DFT results

tetragonal O3SnTi [P4mm, no. 99] was studied in PBE0, where its computed lowest direct bandgap equals 3.976 eV. Bi2Se [P-3m1, no. 164] (shear strain of +1.5% between the [11-20] and [1-100] directions) was studied in PET-OMat-S+D3(BJ) (machine-learned potential), where its energy relative to the unstrained structure equals 0.313 meV/atom and its σ_shear equals 0.240 GPa. Within PBEsol, Au2HgS3SeSi [Cm, no. 8] is found to have a lowest Γ-point phonon frequency excluding acoustic modes (imaginary reported as negative) of 15.73 1/cm. Within AM05, Al3As4In2Sb [Imm2, no. 44] (remark: doubtful: it includes the strain energy of another functional's geometry) is found to have an E_f of -0.25 eV per atom. Within PET-MAD-S 1.6 (machine-learned potential), Ag6NbZr [Amm2, no. 38] (remark: without LO-TO splitting) is found to have a highest optical phonon frequency at Γ of 210 1/cm. Within r2SCAN, NaC9H7O7 [P-1, no. 2] (under uniaxial strain of -1.5% in the [001] direction, other dimensions fixed) is found to have a mean NN distance of 1.193 Å and a minimum distance from O to its nearest neighbors of 0.972 Å. Within HSE06, CdMg2S2Te [Cmc21, no. 36] is found to have a V/N of 26.5 A^3/atom. Within rev-vdW-DF2, β-OPb is found to have a CBM effective mass of 0.33 m₀. Pd2Pt7 [P-62m, no. 189] was studied in PBEsol, where its density ρ equals 19.33 g/cc, its mean NN distance equals 2.656 Å, its unit-cell parameter a equals 7.634 Å, its lattice constant c equals 2.687 Å and its avg. 1NN shell distance (Pt site) equals 2.793 Å. Within PBEsol, As3B2Ga2Sb [P3m1, no. 156] (-2% (10-10) biaxial strain) is found to have a V/N of 18.6 A^3/atom. Within r2SCAN, Sc5Ni [C2/m] (at 4 GPa) is found to have a unit-cell parameter a of 10.90 Å, a b-axis length of 3.274 Å, a lattice constant c of 7.457 Å, a density ρ of 3.812 g/cc, a mean NN distance of 2.754 Å and a minimum distance from Sc to its nearest neighbors of 2.620 Å. TiNb3CN3 [P3m1] (-1.2% uniaxial strain along [11-20]) was studied in PBEsol, where its density of states within about 0.2 eV of the Fermi energy equals 0.415 states/eV per atom, its energy relative to the unstrained structure equals 1.547 meV/atom and its σ_uniaxial (tensile > 0) equals -3.842 GPa. In2BiSb [P21/m] (+0.75% biaxial strain in the (100) plane) was studied in MACE-MPA-0 (machine-learned potential), where its energy relative to the unstrained structure equals 0.528 meV/atom and its mean in-plane stress σ∥ (positive = tensile) equals 0.361 GPa. Within PET-OMAD-S (machine-learned potential), Hf5N8Sn [F-43m, no. 216] is found to have a Hill shear modulus of 112.3 GPa, a polycrystalline Young's modulus (Hill) of 286.8 GPa, an elastic tensor component C11 of 315.9 GPa, an elastic tensor component C12 of 164.0 GPa, an elastic tensor component C44 of 146.0 GPa and a VRH Poisson's ratio of 0.277. NiCu9 [Cm] (-3% uniaxial strain along [001]) was studied in MACE-MPA-0 (machine-learned potential), where its V/N equals 11.8 A^3/atom. Within r2SCAN+D3(BJ), CSe2 [Cmce, no. 64] (P = 4 GPa) is found to have a Hill shear modulus of 9.92 GPa, a polycrystalline Young's modulus (Hill) of 26.52 GPa and a VRH Poisson's ratio of 0.337. MgNOSc [Pbcm, no. 57] (P = 3 GPa) was studied in PBEsol, where its computed lowest direct bandgap equals 1.441 eV. Within PBEsol, CoNi2Pd [P4/mmm, no. 123] (-1% (001) biaxial strain) is found to have a V/N of 11.4 A^3/atom. Within r2SCAN, Ga2Ni12SiTa [I4/mmm, no. 139] is found to have an E_f of -0.34 eV per atom. FeGaMnV [P4222, no. 93] was studied in r2SCAN (remark: doubtful: the cell isn't fully relaxed), where its E_f equals -0.19 eV per atom. Within PET-OMat-S (machine-learned potential), Y2MgAl [P4/mmm] is found to have an E_f of -0.28 eV per atom. Ni [Fm-3m] (+1.5% uniaxial strain along [111]) was studied in r2SCAN, where its V/N equals 10.6 A^3/atom. Measurements on unstrained Ni (Fm-3m) find a volume of 10.94 Å³/atom (293 K, diffraction). Rb3TcO4 [I-42m] (+1% uniaxial strain along [100]) was studied in HSE06, where its computed E_gap equals 2.26 eV. Cd2CuGaTe4 [I-42m, no. 121] was studied in PET-MAD-S 1.6 (machine-learned potential), where its E_f equals -0.45 eV per atom. BiGa3N4 [Pmm2, no. 25] was studied in r2SCAN, where its density ρ equals 7.361 g/cc, its mean NN distance equals 2.003 Å, its unit-cell parameter a equals 3.288 Å, its b-axis length equals 6.946 Å, its lattice constant c equals 4.683 Å and its average distance from the Bi site to its 4 nearest neighbors equals 2.345 Å. Ge3S5Se [R3, no. 146] was studied in r2SCAN+D3(BJ), where its CBM effective mass equals 0.35 m₀. Within MACE-MPA-0+D3(BJ) (machine-learned potential), Bi2HfO6Sr [R3, no. 146] is found to have an E_f of -2.47 eV per atom. Within PBEsol, Nb3Ru4In [R-3m] (+1.5% biaxial strain in the (0001) plane, other dimensions held) is found to have a density of states within about 0.2 eV of the Fermi energy of 1.096 states/eV per atom, an energy relative to the unstrained structure of 11.37 meV/atom and a mean in-plane stress σ∥ (positive = tensile) of 7.243 GPa. Ba2SnZn [Imm2, no. 44] was studied in HSE12s+SOC, where its computed E_gap equals 0.00 eV. Al3Co2 [I4/mmm, no. 139] (P = 4.5 GPa) was studied in TM, where its density of states within about 0.2 eV of the Fermi energy equals 0.256 states/eV per atom, its spin polarization around the Fermi energy equals 64.93 % and its maximum local spin moment equals 0.614 μ_B. BS [P-3m1, no. 164] was studied in revPBE0, where its computed E_gap equals 3.92 eV. Experimentally, BS (rhombohedral (r-BS), R-3m) has an optical gap of 3.1 eV (powder, absorption onset at 400 nm, p-type, UV-vis absorption). Within MN15-L, HfTiGe2O8 [C2/m] (on the lattice of HfSnGe2O8) is found to have a computed lowest direct bandgap of 2.248 eV.